* CuAlSnSe₄ (copper aluminum tin selenide) in I-4: HSE06 hybrid DFT volume per atom 25.4 Å^3/atom
* rutile SnO₂ in P4₂/mnm: PET-OMat-S (machine-learned potential) volume per atom 12.6 Å^3/atom [experiment: volume 11.97 Å³/atom (diffraction)]
* Sr2H2O2ClBr in P3m1: r2SCAN meta-GGA volume per atom 19.4 Å^3/atom
* FeSi in Pm-3m: SOGGA11 volume per atom 10.9 Å^3/atom
* intermetallic Ta₄NiCo in I422, +0.5% strain applied along the [001] axis: SevenNet-l3i5 (machine-learned potential) volume per atom 15.7 Å^3/atom
* Bi3SbIn4O12 in Pm: DFT (PBEsol) volume per atom 13.6 Å^3/atom
* intermetallic SrMg₂PtGa in I4mm: DFT-LDA volume per atom 21.8 Å^3/atom
* Cd₃Mg₂Te₅ (cadmium magnesium telluride) in R3m: PET-MAD-S 1.6+D3(BJ) (machine-learned potential) volume per atom 33.9 Å^3/atom
* intermetallic W₃Ir in Pm-3n: r2SCAN meta-GGA volume per atom 15.5 Å^3/atom
* Au₂Ag₈InSb (gold silver indium antimonide) in C2/m, under 2.5 GPa: HSE06 hybrid DFT volume per atom 18.1 Å^3/atom
* monoclinic In₂Ge₂O₇: DFT-LDA volume per atom 12.6 Å^3/atom [experiment: volume 12.73 Å³/atom (300 K, diffraction)]
* double perovskite Sr₂AlNbO₆, +4.5% strain applied along the [111] axis: r2SCAN+D3(BJ)+SOC volume per atom 12.0 Å^3/atom
* Ge₅Si₂C in P3m1, -1.5% strain applied along the [11-20] axis: r2SCAN meta-GGA volume per atom 19.1 Å^3/atom
* ZrGeSb in P4/nmm, -1% strain applied along the [001] axis: HSE06 hybrid DFT volume per atom 20.7 Å^3/atom
* intermetallic TiMo₃ in Fm-3m: rev-vdW-DF2 volume per atom 15.5 Å^3/atom
* SrCaZnTe3 in Cmcm: HSE06 hybrid DFT volume per atom 32.2 Å^3/atom